Computed values

compound  symmetry  system  method  remark  result  expt.
Ga2Al4O9  No. 15  -  HSE06 hybrid DFT  -  average volume per atom 8.8 A^3/atom  -
(110)-oriented MnSiN2 surface  No. 33  -  r2SCAN meta-GGA  -  surface energy σ 1.96 J/m²  -
Ba3Ru8O24  No. 10  -  r2SCAN meta-GGA  -  total magnetic moment per atom 0.00 μB per atom  -
CaBi2O6  No. 162  -  HSE06 hybrid DFT  -  calculated bandgap energy 2.82 eV  -
Ba6La3Cu6Ta3O25  No. 25  neutral O vacancy defect (Vac_O)  r2SCAN meta-GGA  -  M_tot(with vacancy) − M_tot(pristine) 0.34 μ_B  -
(021)-oriented V3Mo2Re4N8 surface  No. 31  -  r2SCAN meta-GGA  -  surface energy σ 2.70 J/m²  -
Cs4Mg3F10  I4/mmm  -  r2SCAN+rVV10  -  average volume per atom 15.9 A^3/atom  Cs4Mg3F10 (Cmce): volume 17.97 Å³/atom (293 K, diffraction)
NiPtAl2  Fm-3m  (331) surface, no spin  r2SCAN+rVV10  -  electron work function 4.71 eV  -
(110)-oriented cubic ZnTe surface  -  -  band alignment in G0W0 (on r2SCAN's bands)  -  G0W0 ionization potential 6.19 eV; E_vac − E_CBM (G0W0, most stable face) 3.54 eV  ionisation energy 5.76 eV ((110) face); ZnTe (F-43m): electron affinity 3.5 eV (approximate value)
(211)-oriented Sr3Ru4Sn13 surface  No. 223  -  r2SCAN meta-GGA  -  surface energy σ 0.97 J/m²  -
(NO2)8Cu(PF6)7F6  Cmmm  -  HSE06+D3  -  average volume per atom 12.5 A^3/atom  -
In3N  No. 221  -  HSE06 hybrid DFT  -  formation energy from the elements 0.94 eV atom⁻¹  -
WIr2  No. 63  -  r2SCAN meta-GGA  -  formation energy from the elements -0.31 eV atom⁻¹  -
Y2Ni2O7  No. 227  species: CO2  r2SCAN meta-GGA  -  energy liberated on incorporation of CO2 0.95 eV per molecule; first-step gravimetric CO2 capacity 10.8 %  -
Pr4Th3Ni3  P63mc  -  r2SCAN meta-GGA  -  average volume per atom 26.8 A^3/atom  -
KLa5Zn2Ge2O6  No. 164  -  r2SCAN meta-GGA  -  total magnetic moment per atom 0.00 μB per atom  -
CsMg2Rh8Ge2As3  No. 123  -  r2SCAN meta-GGA  -  average volume per atom 17.5 A^3/atom  -
MgPH  No. 40  -  HSE06 hybrid DFT  -  formation energy from the elements -0.41 eV atom⁻¹  -
Ag2MgSn2Cl8  No. 5  -  a search for surface states (r2SCAN+rVV10)  may differ on a face or cut of like energy  calculated band gap narrowing due to unoccupied surface states 0.00 eV; calculated extent of occupied surface states into the band gap 0.12 eV; calculated total extent of surface states into the band gap 0.12 eV  -
(11-23)-oriented hexagonal RhB surface  -  -  r2SCAN+rVV10  -  surface energy σ 2.51 J/m²  -
AuZn7Al7SnP8S8  No. 160  -  r2SCANh  -  calculated electronic band gap E_g with SOC included 1.79 eV; crystal density 3.72 g/cm³; E_compound − E_competing phases 46 meV atom⁻¹  -
LiMg4CoF12  No. 18  -  r2SCAN meta-GGA  the magnetic order is undecided  total magnetic moment per atom 0.22 μB per atom  -
(100)-oriented YbNi2As2 surface  No. 129  NSP calculation  r2SCAN meta-GGA  -  surface energy σ 0.94 J/m²  -
FeOsIrGe  No. 216  -  r2SCAN meta-GGA  -  crystal density 15.53 g/cm³; E_compound − E_competing phases 207 meV atom⁻¹; E_coh 5.94 eV atom⁻¹; DOS at the Fermi level 0.49 per eV per atom  -
BaSm2O4  Pnma  -  HSE06 hybrid DFT  -  average volume per atom 16.5 A^3/atom  -
Hf6PdAu  No. 200  -  r2SCAN meta-GGA  -  shear modulus 48 GPa; elastic modulus 128 GPa  -
Fe3Al2N3  No. 164  -  r2SCAN meta-GGA  -  crystal density 5.14 g/cm³; E_compound − E_competing phases 490 meV atom⁻¹; E_coh 4.81 eV atom⁻¹; DOS at the Fermi level 0.44 per eV per atom  -
GeIrO4  No. 10  -  r2SCAN meta-GGA  -  total magnetic moment per atom 0.00 μB per atom  -
ScAlB4  No. 191  -  r2SCAN meta-GGA  -  formation energy from the elements -0.48 eV atom⁻¹  -
Sr3LaSbTe3  No. 123  -  r2SCAN+rVV10  -  total magnetic moment per atom 0.00 μB per atom  -
LiThCu4  No. 65  -  RPBE  -  DFT (RPBE) adsorption energy for C* 1.13 eV  -
Pd2ZnSi  No. 4  -  r2SCAN meta-GGA  -  crystal density 9.05 g/cm³; E_coh 4.13 eV atom⁻¹; DOS at the Fermi level 0.235 per eV per atom  -